CuCdCl4·4H2O (P-1): calculated and measured properties

Volume
- calculated, r²SCAN+rVV10: 12.26 Å³/atom
- calculated, r²SCAN+U+rVV10: 12.24 Å³/atom
- measured: 12.84 Å³/atom (299 K, diffraction)